tetragonal TiSrO3 (I4/mcm) | DFT (PBEsol) | ΔH_f -3.2 eV atom⁻¹ [experiment: TiSrO3 (cubic, Pm-3m): formation enthalpy -1670.7 kJ/mol (298 K)]
NbTiCN (C2/m) | r²SCAN+rVV10 | calculated band gap E_g 0.0 eV
SnZrGeSi3N8 (R3m) | DFT (PBEsol) | m_e* 0.23 m_e
ordered Hf0.5Ti0.5O2 (Pmma) | PET-OMat-S+D3(BJ) (machine-learned potential) | cell volume per atom 13 Å³/atom
Nb2Hf3CN4 (R-3m), neutral niobium-site vacancy (V_Nb), 40-atom supercell | DFT (r2SCAN) | density of states within about 0.4 eV of the Fermi energy 0.277 states/eV per atom
YNiPt4 (Cmmm) | vdW-DF-cx (remark: doubtful: it includes the strain energy of another functional's geometry) | formation energy referenced to the P6/mmm phases of YNi5 and YPt5 -61.90 meV/atom
ZnTe (zinc telluride) (F-43m), neutral tellurium-on-zinc antisite defect (Te_Zn), 32-site supercell, μ_Te at the Te-rich limit | DFT (PBEsol) | E_form 1.8 eV
B2 GaIr | PET-OMat-S (machine-learned potential) | ΔH_f -0.4 eV atom⁻¹ [experiment: formation enthalpy -86.6 kJ/mol (298 K, direct synthesis calorimetry)]